DFT (PBEsol) predicts that Al5 As1 N2 P2 (space group R3m) has a calculated band gap of 0.00 eV.

DFT (PBEsol) gives BaSrCa2O2Te2 (space group P3m1) (+1.2% biaxial strain in the (0001) plane) a lowest optical phonon at the zone centre (negative if imaginary) of 47.13 cm⁻¹, a mean electronic relative permittivity of 4.777, a long-wavelength refractive index (mean over directions) of 2.186 and a birefringence (extraordinary less ordinary index) of -0.037.

DFT (r2SCAN) predicts that Ag1 Ca1 Cl6 Na1 Pb1 (space group R3) has a volume of 27.2 Å³/atom.

DFT (PBEsol) predicts that Cu1 Ga1 Se1 Te1 (space group I2$_1$2$_1$2$_1$) has a formation energy of -0.32 eV/atom.

DFT (PBEsol) gives the Ti-Re compound Ti$_5$Re$_3$ (space group P4/mmm) a bulk modulus of 182 GPa.

DFT-LDA gives Ca2AuN (space group R-3m) (remark: doubtful: it includes the strain energy of another functional's geometry) a formation energy of -0.93 eV/atom.

hybrid DFT (HSE06) predicts that Cd2 Ge1 O4 (space group C2/m) (with the lattice vectors of Cd$_2$SnO$_4$) has a mean distance to the nearest neighbour of 1.993 Å and a mean distance from the Ge site to its 6 nearest neighbours of 1.993 Å.

AM05 gives ordered Zr$_{0.5}$Ti$_{0.5}$GeSi (space group C2/m) a density of states within about 0.2 eV of the Fermi level of 0.587 states/eV per atom.

MS2 predicts that C11b Cr$_2$Al (space group I4/mmm) (+0.8% (110) biaxial strain) has a volume of 12.4 Å³/atom.

DFT-LDA gives Cs3 P1 S3 (space group R3m) (+1.5% uniaxial deformation along [1$\bar{1}$00], cell otherwise fixed) an energy relative to the unstrained cell of 0.461 meV/atom and a uniaxial stress, positive in tension of 0.398 GPa.

hybrid DFT (HSE06) predicts that Ga$_5$AlN$_6$ (gallium aluminum nitride) (space group P3m1) has a calculated band gap of 3.27 eV.

OFR2 gives InSnSb (space group P3m1) a density of states within about 0.2 eV of the Fermi level of 0.393 states/eV per atom and a mean Fermi velocity of 8.664 10⁵ m/s.

DFT (r2SCAN) predicts that In1 Nb1 Rb1 Te4 Tl1 (space group I222) (with the lattice vectors of CsTlInNbTe$_4$) has a mean distance to the nearest neighbour of 2.965 Å and a mean distance from the Rb site to its 14 nearest neighbours of 4.089 Å.

hybrid DFT (HSE06) predicts that ZnSn3O4 (space group Pmm2) has a calculated band gap of 0.89 eV.

SOGGA predicts that Ni3Sn (space group I4/mmm) (remark: without LO-TO splitting) has a highest zone-center phonon of 270 cm-1.

DFT (PBEsol) predicts that Sr4Mn4SnGe3 (space group I4mm) (remark: not the ground state) has a Poisson's ratio (Hill average) of 0.239, a longitudinal speed of sound in a polycrystal of 3.622 km/s, a transverse speed of sound in a polycrystal of 2.120 km/s and an elastic Debye temperature of 244.0 K.

WC gives LiO (lithium oxide) (space group C2/m) a volume of 9.1 Å³/atom. Experimentally, LiO (P63/mmc) has a volume of 8.47 Å³/atom (diffraction).

DFT (PBEsol) predicts that Pb6 S3 Se1 Te2 (space group C2/m) (+1.8% shear, axes [010] and [100]) (remark: without LO-TO splitting) has a highest zone-center phonon of 190 cm-1.

GFN1-xTB (tight binding) gives As7 B1 Ga5 In1 (space group R3m) a lowest optical phonon at the zone centre (negative if imaginary) of 23.36 cm⁻¹.

MACE-MPA-0 (machine-learned potential) gives BaSrAgBi (space group F-43m) (remark: without LO-TO splitting) a highest zone-center phonon of 86 cm-1.

DFT (PBEsol) predicts that K3PbSe3 (space group C2/m) has a volume of 34.2 Å³/atom.

MS0 gives CaZrSb$_2$ (calcium zirconium antimonide) (space group R3m) a formation energy of -0.79 eV/atom.

PET-MAD-S 1.6 (machine-learned potential) predicts that Cd1 Cu2 Ge1 S1 Se2 Te1 (space group Cm) has a formation energy of -0.39 eV/atom.

PET-OMat-S (machine-learned potential) predicts that B1 Ga1 In4 Sb6 (space group C222) has a formation energy of 0.05 eV/atom.

hybrid DFT (HSE06) gives the Ta-V-Rh compound Ta$_2$VRh (space group P4/mmm) a calculated band gap of 0.00 eV.

DFT (r2SCAN) predicts that the Rh-Cu-Ni compound Rh$_3$CuNi$_4$ (space group P4/mmm) has a lowest optical phonon at the zone centre (negative if imaginary) of 76.36 cm⁻¹.

DFT (PBEsol) predicts that the Ca-Mg-Cd compound CaMg$_2$Cd$_2$ (space group I4/mmm) has a formation energy of -0.18 eV/atom.

r2SCAN+D3(BJ)-ATM predicts that rhombohedral Al$_4$C$_3$ (space group R$\bar{3}$m) has a calculated smallest direct gap of 2.401 eV.

HSE12s gives Hf3Ag (space group P4/mmm) a lowest optical phonon at the zone centre (negative if imaginary) of 85.67 cm⁻¹.

PET-MAD-S 1.6 (machine-learned potential) predicts that ordered In$_{0.25}$Ga$_{0.25}$Al$_{0.5}$P$_{0.5}$Sb$_{0.5}$ (space group Pm) has a formation energy of -0.35 eV/atom.

DFT-LDA predicts that Ca$_2$HfS$_4$ (calcium hafnium sulfide) (space group I4/mmm) has a calculated band gap of 0.00 eV.

DFT-LDA gives antiperovskite Sc3InN (space group Pm-3m) (-1% uniaxial strain along [111]) (remark: without LO-TO splitting) a highest zone-center phonon of 518 cm-1.